Calculated properties

Task: estimate the r2SCAN result for ZrMo2O8 (space group C2/m).
Answer: calculated minimum direct energy gap 3.514 eV

Q: What does r2SCAN give for Si5CGe4 (space group No. 160) (-1% strain applied along the [0001] axis)?
A: The average strain perpendicular to the loading direction is 0.178 %.

Task: estimate the r2SCAN result for HfGeS2 (space group No. 166) (at the lattice parameters of HfSnS2) (remark: without LO-TO splitting).
Answer: ω_max(Γ) 333 cm⁻¹

Q: What does HSE06 give for Hg5ZnS5Te (space group Cm)?
A: The calculated energy gap is 0.68 eV.

Q: What does LDA give for Lu2Pd2Ge (space group Immm) (remark: doubtful: it includes the strain energy of another functional's geometry)?
A: The enthalpy of formation is -0.86 eV atom⁻¹.

Task: estimate the SevenNet-0 (machine-learned potential) result for ZrAuZn (space group No. 107) (remark: doubtful: it relaxed to a cell whose proportions differ from the given one's by over 8%).
Answer: mean atomic volume 18.1 Å³ per atom

Q: What does LDA give for InGa3BSb5 (space group No. 160)?
A: The mean atomic volume is 26.8 Å³ per atom.

Task: estimate the PBEsol result for ScRhZn4 (space group No. 216) (uniaxial [001] strain of +2.4%, laterally clamped) (remark: doubtful).
Answer: static ε_r 64.1

Task: estimate the SCAN result for HfZr2 (space group P-6m2).
Answer: mean atomic volume 22.5 Å³ per atom

Q: What does PET-OMat-S (machine-learned potential) give for Ti3CuAl2 (space group No. 156)?
A: The G_Hill is 30.85 GPa, the Hill-averaged Young's modulus is 83.82 GPa, the elastic tensor component C11 is 122.1 GPa, the elastic tensor component C12 is 81.71 GPa, the elastic tensor component C13 is 75.07 GPa and the elastic tensor component C33 is 194.9 GPa.

Task: estimate the rVV10 result for Ti3S2Se4 (space group P3m1) (-0.5% biaxial strain in the (0001) plane) (remark: without LO-TO splitting).
Answer: ω_max(Γ) 344 cm⁻¹

Task: estimate the r2SCAN+D3(BJ)-ATM result for NaLa2TaS4O2 (space group No. 1) (remark: doubtful: it includes the strain energy of another functional's geometry).
Answer: ΔH_mix relative to NaLa2TaO6 (R3) and NaLa2TaS6 (R3) -56.48 meV atom⁻¹

Q: What does PBEsol give for CsTiO6Cl (space group P312) (+1.2% biaxial strain in the (0001) plane) (remark: without LO-TO splitting)?
A: The ω_max(Γ) is 725 cm⁻¹.

Q: What does PBEsol give for Cs6Au4BrCl (space group No. 139)?
A: The calculated minimum direct energy gap is 1.820 eV.

Task: estimate the HSE06 result for In4NAs3 (space group No. 25).
Answer: mean atomic volume 24.6 Å³ per atom

Q: What does HISS give for Ir3Pt (space group No. 123)?
A: The calculated energy gap is 0.00 eV.

Task: estimate the r2SCAN+SOC result for Ga5N4P (space group Imm2) (remark: doubtful: it includes the strain energy of another functional's geometry).
Answer: enthalpy of formation -0.48 eV atom⁻¹

Q: What does PBEsol+DMFT give for BaMoAsO6 (space group P312)?
A: The maximum PM-phase persistent d-shell moment is 0.768 μB and the largest instantaneous d-shell magnetic moment is 1.632 μB.

Task: estimate the r2SCAN+D3(BJ)-ATM result for KNaSbH (space group No. 156).
Answer: direction-averaged optical dielectric constant 5.081 and direction-averaged n(0) 2.254

Task: estimate the PBEsol result for tricalcium tungstate (Ca3WO6) (space group No. 12) (-1.5% strain applied along the [100] axis).
Answer: direction-averaged optical dielectric constant 4.435 and direction-averaged n(0) 2.106

Q: What does LAK give for AlB4N5 (space group No. 119)?
A: The CBM effective mass is 0.51 m₀.

Q: What does HSE06 give for AlGaPSb (space group No. 26)?
A: The enthalpy of formation is -0.38 eV atom⁻¹.

Q: What does r2SCAN+rVV10 give for PbSc2GeO6 (space group No. 146)?
A: The harmonic mean of the directional hole effective masses is 2.570 m₀.

Task: estimate the MN15-L result for Cu3Au-type VPt3 (remark: doubtful).
Answer: magnetization M 0.36 Bohr magnetons per atom
When VPt3 (Pm-3m) is measured, the saturation moment per atom is 0.0253 μB (Cu3Au type, atomically ordered).

Task: estimate the HSE06 result for In2Ga2PSbAs2 (space group No. 6).
Answer: calculated energy gap 0.53 eV

Q: What does PBEsol give for Ba2LaRuO6 (space group No. 148) (+2% strain applied along the [11-20] axis) (remark: not the ground state)?
A: The magnetization M is 0.30 Bohr magnetons per atom.

Q: What does LDA give for Rh3Ag2Sb (space group No. 164) (biaxially strained by +2.4% in the (0001) plane, cell otherwise fixed)?
A: The density of electronic states g(E) within roughly 0.2 eV on either side of the Fermi level is 0.987 states/eV per atom.

Q: What does MACE-MPA-0 (machine-learned potential) give for La4CuIn3 (space group No. 25) (remark: without LO-TO splitting)?
A: The ω_max(Γ) is 143 cm⁻¹.

Q: What does vdW-DF3-opt2 give for PtSi2 (space group No. 58)?
A: The enthalpy of formation is -0.43 eV atom⁻¹.

Task: estimate the r2SCAN+SOC result for TaMo6 (space group R-3m) (+2% biaxial strain in the (0001) plane).
Answer: density of electronic states g(E) within roughly 0.2 eV on either side of the Fermi level 0.489 states/eV per atom, total energy per atom referenced to zero strain 15.37 meV atom⁻¹ and average in-plane stress (σ_xx + σ_yy)/2 (tensile > 0) 7.667 GPa

Task: estimate the r2SCAN+D3(BJ)-ATM result for wurtzite beryllium monoxide (space group No. 186).
Answer: static ε_r 6.9
In experiments on it, the static permittivity is 7.16 (a mean over directions, by the two-terminal method).

Q: What does r2SCAN give for tungsten diboride (WB2) (space group No. 59)?
A: The Θ_D (elastic) is 710.9 K.